| Formula | Space group | Case | Method | Remark | Result | experiment |
|---|---|---|---|---|---|---|
| PtCoMn | #156 | - | r2SCAN meta-GGA | - | density of states within about 0.2 eV of the Fermi energy 0.722 states/eV per atom; mean magnitude of the group velocity on the Fermi surface 4.165 10⁵ m/s; spin polarization near the Fermi level -62.78 %; highest spin moment of any atom 3.826 μB | - |
| Ag₃SiP₇ | #11 | - | DFT (PBEsol) | - | volume per atom 18.2 Å³/atom | - |
| ZrO₂ | #137 | - | DFT-LDA | - | volume per atom 10.8 Å³/atom | volume 11.13 Å³/atom (diffraction) |
| Cd₃Pd | #221 | using the ZrCd₃ cell parameters | PET-MAD-S 1.6 (machine-learned potential) | - | bulk modulus 49 GPa | - |
| CsKS | F-43m | - | DFT-LDA | without LO-TO splitting | highest-frequency Γ mode without LO–TO splitting 160 cm^-1 | - |
| HfSc₂SrO₆ | #155 | - | DFT (PBEsol) | - | volume per atom 12.4 Å³/atom | - |
| Y2Sc3N5 | C2/m | -0.75% biaxial strain in the (001) plane | DFT (PBE) | - | elastic strain energy 2.049 meV atom⁻¹; half-trace of the in-plane stress tensor (compression negative) -3.105 GPa | - |
| K₂SiO₃ | #15 | using the K₂CO₃ cell parameters | rev-vdW-DF2 | - | electron band mass 0.53 mₑ | - |